* rhombohedral Al3Ge2Sb3 (space group #160), temperature: 300: Boltzmann equation in PET-MAD, on a structure that the potential relaxed and DFT didn't relative weight of the Wigner coherence term in κ_lat at 300 K (BTE with an ML interatomic potential) 0.26 %, Γ_4ph/Γ_total of heat-carrying modes (300 K, BTE, ML potential) 16.5 %, thermal-conductivity-weighted median phonon mean free path at 300 K from the BTE with a machine-learning interatomic potential 292.0 nm, 300 K lattice thermal conductivity (LTC) along a from the Peierls–Boltzmann equation using a machine-learned potential 27.33 W/(m K), κ_ph,b (300 K, MLIP + BTE) 27.33 W/(m K), c-axis lattice thermal conductivity at 300 K from the Boltzmann transport equation with a machine-learned potential 24.69 W/(m K)
* tetragonal Zn3GeP2Se2 (space group #115), temperature: 300: Boltzmann equation in PET-MAD, on a structure that the potential relaxed and DFT didn't relative weight of the Wigner coherence term in κ_lat at 300 K (BTE with an ML interatomic potential) 0.52 %, Γ_4ph/Γ_total of heat-carrying modes (300 K, BTE, ML potential) 10.7 %, thermal-conductivity-weighted median phonon mean free path at 300 K from the BTE with a machine-learning interatomic potential 246.1 nm, 300 K lattice thermal conductivity (LTC) along a from the Peierls–Boltzmann equation using a machine-learned potential 21.15 W/(m K), κ_ph,b (300 K, MLIP + BTE) 21.15 W/(m K), c-axis lattice thermal conductivity at 300 K from the Boltzmann transport equation with a machine-learned potential 14.58 W/(m K)
* orthorhombic ScO2H (space group #62), temperature: 300: Boltzmann equation in PET-MAD, on a structure that the potential relaxed and DFT didn't relative weight of the Wigner coherence term in κ_lat at 300 K (BTE with an ML interatomic potential) 2.55 %, Γ_4ph/Γ_total of heat-carrying modes (300 K, BTE, ML potential) 6.3 %, thermal-conductivity-weighted median phonon mean free path at 300 K from the BTE with a machine-learning interatomic potential 29.6 nm, 300 K lattice thermal conductivity (LTC) along a from the Peierls–Boltzmann equation using a machine-learned potential 9.07 W/(m K), κ_ph,b (300 K, MLIP + BTE) 10.90 W/(m K), c-axis lattice thermal conductivity at 300 K from the Boltzmann transport equation with a machine-learned potential 23.73 W/(m K)
* tetragonal HgGa2GeAs4 (space group #121), temperature: 300, grain: 50: Boltzmann equation in PET-MAD, on a structure that the potential relaxed and DFT didn't relative weight of the Wigner coherence term in κ_lat at 300 K (BTE with an ML interatomic potential) 1.28 %, Γ_4ph/Γ_total of heat-carrying modes (300 K, BTE, ML potential) 13.6 %, thermal-conductivity-weighted median phonon mean free path at 300 K from the BTE with a machine-learning interatomic potential 87.3 nm, 300 K lattice thermal conductivity (LTC) along a from the Peierls–Boltzmann equation using a machine-learned potential 7.39 W/(m K), κ_ph,b (300 K, MLIP + BTE) 7.39 W/(m K), c-axis lattice thermal conductivity at 300 K from the Boltzmann transport equation with a machine-learned potential 6.59 W/(m K)
* cubic BaTe (barium telluride) (space group #225), temperature: 300, grain: 50: Boltzmann equation in PET-MAD, on a structure that the potential relaxed and DFT didn't relative weight of the Wigner coherence term in κ_lat at 300 K (BTE with an ML interatomic potential) 0.59 %, Γ_4ph/Γ_total of heat-carrying modes (300 K, BTE, ML potential) 21.7 %, thermal-conductivity-weighted median phonon mean free path at 300 K from the BTE with a machine-learning interatomic potential 32.6 nm, 300 K lattice thermal conductivity (LTC) along a from the Peierls–Boltzmann equation using a machine-learned potential 7.84 W/(m K), κ_ph,b (300 K, MLIP + BTE) 7.84 W/(m K), c-axis lattice thermal conductivity at 300 K from the Boltzmann transport equation with a machine-learned potential 7.84 W/(m K)
* tetragonal BeB2CN4 (space group #121), temperature: 300: Boltzmann equation in PET-MAD, on a structure that the potential relaxed and DFT didn't relative weight of the Wigner coherence term in κ_lat at 300 K (BTE with an ML interatomic potential) 0.08 %, Γ_4ph/Γ_total of heat-carrying modes (300 K, BTE, ML potential) 1.0 %, thermal-conductivity-weighted median phonon mean free path at 300 K from the BTE with a machine-learning interatomic potential 293.4 nm, 300 K lattice thermal conductivity (LTC) along a from the Peierls–Boltzmann equation using a machine-learned potential 566.63 W/(m K), κ_ph,b (300 K, MLIP + BTE) 566.63 W/(m K), c-axis lattice thermal conductivity at 300 K from the Boltzmann transport equation with a machine-learned potential 524.62 W/(m K)
* CdSnAs2 (space group I-42d), temperature: 300, grain: 50: Boltzmann equation in PET-MAD, on a structure that the potential relaxed and DFT didn't relative weight of the Wigner coherence term in κ_lat at 300 K (BTE with an ML interatomic potential) 1.28 %, Γ_4ph/Γ_total of heat-carrying modes (300 K, BTE, ML potential) 15.3 %, thermal-conductivity-weighted median phonon mean free path at 300 K from the BTE with a machine-learning interatomic potential 292.7 nm, 300 K lattice thermal conductivity (LTC) along a from the Peierls–Boltzmann equation using a machine-learned potential 10.20 W/(m K), κ_ph,b (300 K, MLIP + BTE) 10.20 W/(m K), c-axis lattice thermal conductivity at 300 K from the Boltzmann transport equation with a machine-learned potential 10.49 W/(m K); vs observed: thermal conductivity 6 W/(m K) (polycrystal, 98% dense, 295 K, less the electrons' part, steady state and laser flash), thermal conductivity 4 W/(m K) (298 K)
* triclinic KNa3Li2AlAs3 (space group #2), temperature: 300: Boltzmann equation in PET-MAD, on a structure that the potential relaxed and DFT didn't relative weight of the Wigner coherence term in κ_lat at 300 K (BTE with an ML interatomic potential) 39.40 %, Γ_4ph/Γ_total of heat-carrying modes (300 K, BTE, ML potential) 14.4 %, thermal-conductivity-weighted median phonon mean free path at 300 K from the BTE with a machine-learning interatomic potential 7.5 nm, 300 K lattice thermal conductivity (LTC) along a from the Peierls–Boltzmann equation using a machine-learned potential 0.84 W/(m K), κ_ph,b (300 K, MLIP + BTE) 0.77 W/(m K), c-axis lattice thermal conductivity at 300 K from the Boltzmann transport equation with a machine-learned potential 0.58 W/(m K)